Computed values

Q: What does HSE give for NaLi3Se2 (P-4m2)?
A: The theoretical band gap is 3.9 eV.

Task: estimate the PET-OMAD-S+D3(BJ) (machine-learned potential) result for Ga5PAs4 (I-4m2) (on the lattice of In5PAs4).
Answer: frequency of the lowest Γ-point optical mode (negative values denote imaginary frequencies) 55.95 1/cm

Task: estimate the r2SCAN+SOC result for BeAg2GeTe4 (I-42m).
Answer: enthalpy of formation -0.1 eV per atom

Q: What does MACE-MPA-0+D3(BJ) (machine-learned potential) give for Cd1 Mg1 S4 Zn2 (I-42m)?
A: The V/N is 22 Å³/atom.

Task: estimate the r²SCAN result for CuYGe (P63mc) (remark: doubtful).
Answer: V/N 19 Å³/atom

Q: What does r2SCAN-L give for Al1 Au1 Zr1 (P63mc)?
A: The V/N is 19 Å³/atom.

Task: estimate the HSE result for CaAg2Ga4 (I4/mmm).
Answer: frequency of the lowest Γ-point optical mode (negative values denote imaginary frequencies) -60.19 1/cm

Task: estimate the vdW-DF2 result for LaAgOSe (P4/nmm).
Answer: V/N 22 Å³/atom

Task: estimate the PET-OMat-S (machine-learned potential) result for Cd2 S3 Se1 Sn1 (Cm).
Answer: bulk modulus B 25 GPa

Q: What does HSE give for Ag2 Ba1 Mg1 (R-3m)?
A: The enthalpy of formation is -0.2 eV per atom.

Task: estimate the GW (G0W0@HSE06) result for ScInGaN3 (P3m1) (at 12 GPa).
Answer: theoretical smallest valence-to-conduction band gap at the same k-point 3.422 eV

Q: What does GGA-PBEsol give for LaLuAg2Cu2Zn6 (Imm2)?
A: The V/N is 17 Å³/atom.

Task: estimate the r²SCAN result for BaCu3O4 (Cmmm) (+4.5% uniaxial strain along [001], other dimensions held) (remark: doubtful: two programs disagree under PBEsol).
Answer: magnetization M 0.1 Bohr magnetons per atom

Q: What does HSE give for As1 Ca4 P11 (P1) (-1% (100) biaxial strain)?
A: The theoretical smallest valence-to-conduction band gap at the same k-point is 1.993 eV.

Task: estimate the HISS+SOC result for PtCuAl6 (P4/mmm).
Answer: theoretical band gap 0.0 eV

Task: estimate the r²SCAN result for chalcostibite CuSbS2 (-2.4% (100) biaxial strain).
Answer: frequency of the lowest Γ-point optical mode (negative values denote imaginary frequencies) 34.33 1/cm, mean phonon thermal conductivity κ_ph at a temperature of 300 K 3.830 W/m·K and average κ_L at 300 K (isotopically pure) 3.845 W/m·K
As measured, unstrained CuSbS2 (Pnma) has a thermal conductivity of 1.5 W/(m K) (300 K).

Task: estimate the HSE result for Ag2 K1 Sb1 Se4 (I-42m) (+1% (100) biaxial strain).
Answer: theoretical band gap 1.1 eV

Task: estimate the GGA-PBEsol result for Cu1 Sc1 Se2 (P4/mmm).
Answer: θ_D^el 293.3 K

Task: estimate the HISS result for Al2 Hf1 V1 (I4/mmm).
Answer: theoretical band gap 0.0 eV

Q: What does GGA-PBEsol give for scheelite SrWO4 (I41/a)?
A: The static k value is 9.
Experimentally, SrWO4 (I41/a) has a static permittivity of 8.1 (scheelite, ceramic, at microwave frequency).

Q: What does r²SCAN give for B2 C1 Mg2 (C2/m) (remark: doubtful: the cell and its end members may not have kept one structure)?
A: The excess enthalpy over a mechanical mixture of C2/m Mg2C3 and C2/m Mg2B3 is -102.5 meV per atom.

Q: What does PET-OMAD-S (machine-learned potential) give for Ba2 Mg2 Sb4 Sr1 (C2/m)?
A: The V/N is 33 Å³/atom.

Q: What does HSE06+D3(BJ) give for S4 Sn1 V1 (P2/m) (remark: doubtful: the cell isn't fully relaxed)?
A: The magnetization M is 0.2 Bohr magnetons per atom.

Task: estimate the LDA result for Mo1 Ti2 Zn1 (P4/mmm).
Answer: V/N 15 Å³/atom

Task: estimate the SevenNet-l3i5 (machine-learned potential) result for Fe2 Pd1 Pt1 (P4/mmm) (+1.6% (001) biaxial strain).
Answer: frequency of the lowest Γ-point optical mode (negative values denote imaginary frequencies) -74.02 1/cm

Q: What does HSE give for RbYO2 (P63/mmc) (on the lattice of CsYO2)?
A: The theoretical band gap is 4.5 eV.

Task: estimate the vdW-DF3-opt1 result for F6 In1 La1 (Fm-3m) (+1% (001) biaxial strain).
Answer: V/N 22 Å³/atom

Q: What does GGA-PBEsol give for MnHfF6 (R-3)?
A: The magnetization M is 0.6 Bohr magnetons per atom.

Q: What does GGA-PBEsol give for Ba2 Ge1 O6 Si1 (P21)?
A: The polycrystalline shear modulus in the Voigt-Reuss-Hill approximation is 27.51 GPa, the Young's modulus (Voigt–Reuss–Hill average) is 71.19 GPa, the Hill-averaged Poisson ratio is 0.294, the longitudinal acoustic velocity (polycrystalline average) is 4.428 km s⁻¹ and the transverse acoustic velocity v_T in polycrystalline form is 2.391 km s⁻¹.

Q: What does LAK give for Ba1 Ir1 O6 Rh1 (P312) (uniaxially strained by +1% along [0001])?
A: The DOS within ~0.2 eV of E_F is 0.375 states/eV per atom.

Q: What does r²SCAN give for La3 P2 S1 (P-3m1)?
A: The ρ is 5.202 g cm⁻³, the mean nearest-neighbour distance is 2.979 angstrom, the lattice parameter a is 4.254 angstrom, the lattice constant c is 10.40 angstrom and the average of the 6 shortest interatomic distances from the P site is 2.992 angstrom.

Task: estimate the PET-OMAD-S (machine-learned potential) result for Cd2 K1 Rb1 Sb2 (P-3m1).
Answer: enthalpy of formation -0.4 eV per atom